Simulation summary

formula  space group  case  theory  remark  result  experimental value
Ga<sub>2</sub>AlP<sub>3</sub>O<sub>12</sub>  C2, #5  ε = +3% along [010], all other strain components zero  GGA-PBE  -  energy difference ΔE with respect to the unstrained lattice 1.768 meV atom⁻¹; uniaxial stress (tension positive) 1.808 GPa  -
monoclinic zirconia  -  biaxially strained by +0.75% in the (001) plane  GGA-PBE  doubtful  electron effective mass m* 1.66 m0  -
InB<sub>3</sub>N<sub>3</sub>Sb  Pmm2, #25  external pressure of 6 GPa  r²SCAN+rVV10  doubtful  electronic DOS in a window of about ±0.2 eV centered on the Fermi energy 0.229 states/eV per atom  -
1T-nickel ditelluride  P-3m1, #164  -2% [0001] uniaxial strain  DFT-LDA  -  calculated band gap 0.00 eV  unstrained NiTe2 (P-3m1): band gap = 0 eV (a metal, no gap)
Mo<sub>2</sub>WS<sub>6</sub>  Cm, #8  +1.5% [010] uniaxial strain  PBE+D3(BJ)  -  longest Mo–X distance (X = first-shell neighbor) 2.411 angstrom; mean strain normal to the load axis -0.320 %  -
ordered PtGe<sub>0.5</sub>Si<sub>0.5</sub>  Pmc2<sub>1</sub>, #26  -  MACE-MPA-0 (machine-learned potential)  -  average volume per atom 16.0 Å3/atom  -
LiICl<sub>2</sub>  R-3m, #166  external pressure of 3 GPa  HSE06@PBE  -  calculated band gap 2.18 eV  -
Cd<sub>3</sub>Cu<sub>2</sub>P<sub>10</sub>  R3m, #160  ε = +1% along [1-100], all other strain components zero  GGA-PBEsol  -  mean nearest-neighbour (NN) spacing 2.279 angstrom; smallest first-neighbour distance of phosphorus 2.186 angstrom; longest P–X distance (X = first-shell neighbor) 2.317 angstrom  -
GaAlAs2  R3m  -  GFN1-xTB (tight binding)  -  average volume per atom 22.8 Å3/atom  -
Ag3Pt  Pm-3m  on the lattice of Ag3In  GGA-PBE  -  average v<sub>F</sub> 8.521 10⁵ m/s; free-carrier plasma energy averaged over all directions 6.237 eV; direction-averaged ρλ 12.30 10⁻¹⁶ Ω m²  -
rutile hafnium oxide  P4<sub>2</sub>/mnm, #136  -  DFT-LDA  -  bulk modulus B<sub>0</sub> 240 GPa  HfO2 (PbCl2 type, Pnma): bulk modulus = 340 GPa
cubic perovskite MoBaO<sub>3</sub>  Pm-3m, #221  -  PET-OMat-S (machine-learned potential)  -  average volume per atom 14.2 Å3/atom  -